At the GGA-PBEsol level, barium hafnium oxide (Ba2HfO4) [I4/mmm] (-3% strain along [001], no Poisson relaxation) shows a computed direct gap Eg,dir of 3.461 eV. Experimentally, AlN (F-43m) has a highest zone-centre phonon of 646 cm⁻¹ (film, infrared spectroscopic ellipsometry). According to GGA-PBE, w-aluminum nitride (in the GaN lattice) (remark: without LO-TO splitting) has a highest-frequency Γ mode without LO–TO splitting of 632 cm^-1. At the SevenNet-l3i5 (machine-learned potential) level, titanium niobium oxide (TiNbO4) [Pmn2_1] (ε_biax = -1.2% in the (100) plane) shows an average volume per atom of 11.3 Å^3/atom. According to GGA-PBEsol, a sheet of TaWTe4 (+1% biaxial strain in its plane) has a mean distance to the closest neighbouring atom of 2.741 Å, a thickness between the outermost atoms of 3.780 Å, a shortest center-to-vertex distance in the W coordination polyhedron of 2.725 Å and a first-shell W bond distance (max.) of 2.749 Å. At the GGA-PBEsol level, magnesium cadmium copper oxide (MgCd3Cu2O6) [P3m1] (+1.6% biaxial strain in (0001), no Poisson relaxation) shows a computed Eg of 0.00 eV. According to PBE+U, chromium tin oxide (Cr3Sn2O9) [Cc] has a formation energy of -1.79 eV per atom. According to SCAN, In3AlPAs3 [Pm] (remark: doubtful: it includes the strain energy of another functional's geometry) has a formation energy of -0.40 eV per atom. At the SevenNet-0 (machine-learned potential) level, TaVCN [P3m1] shows a formation energy of -0.62 eV per atom. According to DFT-LDA, tantalum molybdenum sulfide (TaMo3S8) [P-6m2] (ε_biax = +3% in the (0001) plane) has a DOS near EF (about ±0.4 eV) of 0.187 states/eV per atom. At the HSE level, Mg2CaHgO4 [R3m] (at 20 GPa) shows a computed Eg of 2.90 eV. According to PET-OMat-S (machine-learned potential), Sc6InN7 [R-3m] has a lowest zone-center optical phonon frequency (negative if imaginary) of 78.91 cm^-1. According to GFN1-xTB (tight binding), molybdenum rhenium sulfide (Mo3ReS8) [P-6m2] (+2.4% biaxial strain in (0001), no Poisson relaxation) (remark: doubtful: it relaxed to a cell whose proportions differ from the given one's by over 8%) has a DOS near EF (about ±0.4 eV) of 0.201 states/eV per atom, an E(ε) − E(0) of 12.16 meV per atom and a mean in-plane normal stress in the tension-positive convention of 4.358 GPa. At the rev-vdW-DF2 level, indium sodium oxide (In3Na5O4) [Cm] shows an average distance from the Na site to its 2 nearest neighbors of 2.227 Å. In experiments on unstrained SiC (3C, F-43m), the smallest direct gap is 6.0 eV (298 K). At the GFN1-xTB (tight binding) level, 21R-silicon carbide (+0.5% uniaxial deformation along [0001]) shows a computed direct gap Eg,dir of 2.967 eV. At the GGA-PBEsol level, Cd4SSeTe2 [Pm] (ε_biax = -2.4% in the (001) plane) shows an E(ε) − E(0) of 7.608 meV per atom and a mean in-plane normal stress in the tension-positive convention of -1.560 GPa. According to PW91, Na2Re2AsP [P4mm] (ε_biax = +3% in the (001) plane) has a DOS near EF (about ±0.2 eV) of 0.603 states/eV per atom, an E(ε) − E(0) of 18.41 meV per atom and a mean in-plane normal stress in the tension-positive convention of 4.974 GPa. At the GGA-PBE level, barium titanium molybdenum oxide (Ba2TiMoO6) [P4/mmm] (ε_biax = -0.5% in the (001) plane) shows an εzz (z normal to the (001) plane) of 0.399 %. According to r²SCAN, aluminum yttrium oxide (AlYO3) [P3m1] has a directionally averaged hole effective mass (harmonic mean) of 1.338 m_0. At the revPBE level, yttrium lutetium nitride (YLuN2) [P4/mmm] (remark: doubtful: it includes the strain energy of another functional's geometry) shows a formation energy of -1.62 eV per atom. At the SevenNet-0 (machine-learned potential) level, the Ru-Co-Ni-Al compound RuCoNi2Al4 [R-3m] shows a lowest zone-center optical phonon frequency (negative if imaginary) of 109.7 cm^-1. At the r²SCAN level, hafnium germanide (Hf3Ge2) [P4/mbm] (+2.4% uniaxial deformation along [110]) shows a mean transverse normal strain of -0.667 %. According to GGA-PBE, Cd4SeTe3 [P3m1] (-2% biaxial strain in the (0001) plane) has an a of 4.514 Å, a unit cell dimension c of 15.30 Å, a mass per unit volume of 5.603 g cm⁻³, a mean distance to the closest neighbouring atom of 2.775 Å, a shortest center-to-vertex distance in the Cd coordination polyhedron of 2.683 Å and a first-shell Cd bond distance (max.) of 2.866 Å. According to GGA-PBEsol, HfVO4 [Pc] (spins ferromagnetic) has an average volume per atom of 10.4 Å^3/atom. Measurements on KLuS2 (R-3m) find a volume of 24.61 Å³/atom (301 K, diffraction). According to PET-MAD-S 1.6+D3(BJ) (machine-learned potential), KLuS2 [R-3m] has an average volume per atom of 24.0 Å^3/atom. According to r²SCAN+D3(BJ), scandium indium nitride (Sc3In2N5) [I4/mmm] has a directionally averaged hole effective mass (harmonic mean) of 0.494 m_0, a G_Hill of 139.1 GPa, a Hill-averaged Young's modulus of 340.9 GPa, an elastic modulus C11 of 410.7 GPa and an elastic modulus C12 of 82.30 GPa. At the GGA-PBE level, W2MoO9 [P-3m1] (remark: doubtful) shows a directionally averaged hole effective mass (harmonic mean) of 1.733 m_0. According to rev-vdW-DF2, ScTaSe2Te2 [P-6m2] has an average volume per atom of 26.4 Å^3/atom. According to GGA-PBEsol, thallium bismuth bromide (TlBiBr4) [Cmmm] has an average volume per atom of 38.8 Å^3/atom. At the PET-OMat-S (machine-learned potential) level, Nb4ZrC2N3 [P-6m2] (remark: without LO-TO splitting) shows a highest-frequency Γ mode without LO–TO splitting of 618 cm^-1. According to PET-MAD-S 1.6 (machine-learned potential), Lu2F3Cl3 [P-6m2] has a formation energy of -3.00 eV per atom. At the GGA-PBE level, the Fe-Pt-Ni compound FePt2Ni9 [Cmmm] (ε_biax = +3% in the (001) plane) shows a DOS near EF (about ±0.4 eV) of 1.311 states/eV per atom, a spin polarization ratio near the Fermi energy of -57.43 %, a highest spin magnetic moment among all atomic sites of 2.922 μ_B, an E(ε) − E(0) of 13.03 meV per atom and a mean in-plane normal stress in the tension-positive convention of 5.567 GPa. According to GGA-PBE, magnesium zinc oxide (MgZnO2) [R3m] (ε_biax = +2% in the (10-10) plane) has a unit cell dimension c of 16.23 Å, a mass per unit volume of 4.032 g cm⁻³, a mean distance to the closest neighbouring atom of 2.005 Å, a shortest center-to-vertex distance in the Mg coordination polyhedron of 1.992 Å, a first-shell Mg bond distance (max.) of 2.015 Å and an εzz (z normal to the (10-10) plane) of -1.911 %.